Calculated properties

At the PBE+D2 level, MnCoOS (Cm) (+1% uniaxial strain along [010]) shows a maximum local spin moment of 3.623 Bohr magnetons. At the GGA-PBEsol level, Sr2Mn2O5 (Pbam) (remark: not the ground state) shows a maximum local spin moment of 3.484 Bohr magnetons. In experiments on it, the ordered moment is 3.44 μB (for Mn, at 20 K, by neutron diffraction, on a powder). According to LDA, NiO (R-3m) (+3% uniaxial strain parallel to [11-20]) has a maximum local spin moment of 1.184 Bohr magnetons. Experimentally, unstrained NiO (rhombohedral, R-3m) has an ordered moment of 2 μB (for Ni, neutron diffraction). According to PBE+U, GdOsGa3 (Pm-3m) has a maximum local spin moment of 6.910 Bohr magnetons. At the HSE level, Pb2TiFeO6 (P4/mmm) shows a maximum local spin moment of 3.414 Bohr magnetons. At the GGA-PBE level, Mn21In2P6 (Fm-3m) shows a maximum local spin moment of 3.250 Bohr magnetons. According to r²SCAN, ScVO2F2 (C2/c) has a maximum local spin moment of 1.880 Bohr magnetons. At the PBE+U level, Eu3Co3Sb4 (I-43d) shows a maximum local spin moment of 6.700 Bohr magnetons. At the GGA-PBEsol level, LaYCr2O6 (R3) (+2% uniaxial deformation along [0001], cell otherwise fixed) shows a maximum local spin moment of 2.829 Bohr magnetons. According to TPSS, HfMoTi2O8 (C222) has a maximum local spin moment of 1.328 Bohr magnetons. According to PBEsol+U, ordered MnSe0.5Te0.5 (P2/m) (+3% uniaxial strain parallel to [001]) has a maximum local spin moment of 4.555 Bohr magnetons. At the r2SCAN+rVV10 level, Fe2Co4InAl (R-3m) shows a maximum local spin moment of 2.950 Bohr magnetons. According to GGA-PBE, BaSrMn2O6 (Fm-3m) (remark: not the ground state) has a maximum local spin moment of 2.486 Bohr magnetons. At the HSE level, VO2 (Pnma) shows a maximum local spin moment of 1.065 Bohr magnetons. According to GGA-PBE, Ta2V2Ni2C (I-4m2) has a maximum local spin moment of 0.000 Bohr magnetons. At the GGA-PBE level, Sn2FeNbO6 (Pmm2) shows a maximum local spin moment of 3.890 Bohr magnetons.